{"compound": "CaLa2O4", "space_group": "No. 63", "method": "PBEsol+D3", "remark": "doubtful: it includes the strain energy of another functional's geometry", "E_f [eV per atom]": -3.3}
{"compound": "Ag2CdSiS3Te", "space_group": "No. 8", "system": "+0.8% (001) biaxial strain", "method": "PET-MAD-S 1.6 (machine-learned potential)", "volume per atom [Å³/atom]": 24}
{"compound": "CsBe4As3", "space_group": "No. 123", "method": "DFT (PBEsol)", "directionally averaged hole effective mass (harmonic mean) [m0]": 0.245, "isotropic shear modulus μ (Hill approximation) [GPa]": 36.64, "VRH-averaged elastic modulus E [GPa]": 88.16, "elastic stiffness c11 [GPa]": 132.7, "elastic stiffness c12 [GPa]": 7.51}
{"compound": "MgHg3Se2Te2", "space_group": "No. 35", "method": "DFT (PBEsol)", "E_f [eV per atom]": -0.4}
{"compound": "Sr2IrO4", "space_group": "P2/m", "method": "DFT (PBEsol)", "net magnetization [μB/atom]": 0.1, "experiment": "Sr2IrO4 (I41/acd): saturation moment per atom 0.02 μB (weak ferromagnetic net moment from canted spins)"}
{"compound": "LaCo2As2", "space_group": "No. 139", "method": "r2SCAN meta-GGA", "net magnetization [μB/atom]": 0.4, "experiment": "saturation moment per atom 0.2 μB (single crystal, 2 K, magnetization against field)"}
{"compound": "Pb2CGe", "space_group": "No. 160", "system": "ε_[0001] = -0.75%, uniaxial", "method": "PET-OMat-S (machine-learned potential)", "volume per atom [Å³/atom]": 26}
{"compound": "MoTe2", "system": "2D sheet, biaxial in-plane strain ε = +0.8%", "method": "r2SCAN meta-GGA", "calculated band gap [eV]": 0.0}
{"compound": "Ti2CoPt2Si4", "space_group": "No. 164", "method": "PBEsol+DMFT", "largest local d moment surviving at long times in the paramagnet [μB]": 0.175, "maximum instantaneous local moment of a d shell [μB]": 1.599, "mass enhancement factor": 1.136}
{"compound": "chalcopyrite AgAlTe2", "system": "+3% (100) biaxial strain, out-of-plane dimension fixed", "method": "HSE06 hybrid DFT", "calculated Eg (direct) [eV]": 1.852, "directionally averaged hole effective mass (harmonic mean) [m0]": 0.350, "elastic strain energy [meV atom⁻¹]": 16.04, "average in-plane normal stress (+ tensile, − compressive) [GPa]": 2.568, "experiment": "unstrained AgAlTe2 (I-42d): band gap 2.35 eV"}
{"compound": "Ca2Cu", "space_group": "No. 62", "method": "DFT-LDA", "E_f [eV per atom]": 0.0}
{"compound": "In3Ga2As2Sb3", "space_group": "Cm", "method": "PET-OMAD-S (machine-learned potential)", "remark": "without LO-TO splitting", "maximum zone-center phonon frequency (no LO-TO splitting) [1/cm]": 231}
{"compound": "NbW4Mo2", "space_group": "Cm", "system": "+3% biaxial strain in the (001) plane", "method": "r2SCAN meta-GGA", "electronic density of states near the Fermi level (within about 0.2 eV) [states/eV per atom]": 0.386, "elastic strain energy [meV atom⁻¹]": 40.06, "average in-plane normal stress (+ tensile, − compressive) [GPa]": 13.07}
{"compound": "Ni", "space_group": "No. 229", "method": "MEAM (force field)", "volume per atom [Å³/atom]": 11, "experiment": "Ni (Fm-3m): volume 10.94 Å³/atom (diffraction)"}
{"compound": "CrRu2MgZn", "space_group": "No. 59", "system": "+0.75% (100) biaxial strain", "method": "r2SCAN+SOC", "electronic density of states near the Fermi level (within about 0.4 eV) [states/eV per atom]": 0.688}
{"compound": "C7H7ClO4", "space_group": "P-1", "method": "r2SCAN+D3(BJ)", "volume per atom [Å³/atom]": 10, "experiment": "volume 10.36 Å³/atom (120 K, diffraction)"}
{"compound": "Cs2Au2HfSe4", "space_group": "C222", "method": "PET-OMat-S (machine-learned potential)", "isotropic shear modulus μ (Hill approximation) [GPa]": 13.35, "VRH-averaged elastic modulus E [GPa]": 33.28, "ν (Hill average)": 0.246, "longitudinal acoustic velocity (polycrystalline average) [km/s]": 2.450, "transverse elastic wave velocity in the polycrystal [km/s]": 1.422, "ΘD (elastic) [K]": 147.6}
{"compound": "MgHgCdS3", "space_group": "No. 156", "method": "DFT-LDA", "volume per atom [Å³/atom]": 23}
{"compound": "AgCu7", "space_group": "No. 187", "method": "DFT (PBEsol)", "volume per atom [Å³/atom]": 13}
{"compound": "TiRh", "space_group": "P4/mmm", "system": "-3% uniaxial strain along [001]", "method": "r2SCAN meta-GGA", "remark": "doubtful", "elastic strain energy [meV atom⁻¹]": 3.255}
{"compound": "CoAu7", "space_group": "No. 225", "method": "DFT (PBEsol)", "remark": "not the ground state", "softest optical mode frequency at q = 0 (negative if unstable) [1/cm]": 39.23}
{"compound": "C2H6Se6", "space_group": "No. 14", "method": "vdW-DF-C09", "directionally averaged hole effective mass (harmonic mean) [m0]": 2.090}
{"compound": "Rh5Al3", "space_group": "Cmmm", "system": "-0.5% biaxial strain in the (001) plane", "method": "r2SCAN meta-GGA", "maximum distance from Al to its first-shell neighbors [Å]": 3.189, "out-of-plane strain ε⊥ for the (001) orientation [%]": 0.438}
{"compound": "Ga2AlB2N5", "space_group": "No. 160", "system": "at a pressure of 6 GPa", "method": "sX-LDA", "calculated band gap [eV]": 3.7}
{"compound": "TiV2NbO8", "space_group": "No. 10", "method": "r2SCAN meta-GGA", "net magnetization [μB/atom]": 0.2}
{"compound": "Ag4Hg5Al", "space_group": "No. 123", "method": "LAK", "remark": "doubtful: it includes the strain energy of another functional's geometry", "E_f [eV per atom]": 0.4}
{"compound": "YZnSn", "space_group": "P63/mmc", "system": "+1% biaxial strain in the (0001) plane, other dimensions held", "method": "vdW-DF3-opt2", "electronic density of states near the Fermi level (within about 0.2 eV) [states/eV per atom]": 0.514}
{"compound": "pyrite-type ZnO2", "system": "ε_[110] = +3%, uniaxial", "method": "r2SCAN meta-GGA", "optical reflectivity at a wavelength of 589 nm [%]": 11.14, "refractive index at a wavelength of 589 nm": 2.002, "extinction coefficient k at 589 nm": 0.000, "refractive index at a wavelength of 193 nm": 2.436, "extinction coefficient k at 193 nm": 0.341}
{"compound": "CaRhO", "space_group": "No. 131", "method": "DFT-LDA", "remark": "doubtful: it includes the strain energy of another functional's geometry", "E_f [eV per atom]": -1.4}
{"compound": "Ru", "method": "DFT-LDA", "electronic density of states near the Fermi level (within about 0.2 eV) [states/eV per atom]": 0.741, "mean Fermi speed [10⁵ m/s]": 7.212}
{"compound": "Sc3CoGa3Ge2", "space_group": "P-62m", "system": "+1.5% uniaxial strain along [1-100]", "method": "DFT-LDA", "electronic density of states near the Fermi level (within about 0.2 eV) [states/eV per atom]": 0.338}
{"compound": "HfTi2Si3", "space_group": "No. 15", "method": "DFT (PBEsol)", "electronic density of states near the Fermi level (within about 0.4 eV) [states/eV per atom]": 0.412, "energy difference ΔE with respect to the C2 ordered configuration [meV atom⁻¹]": -0.423}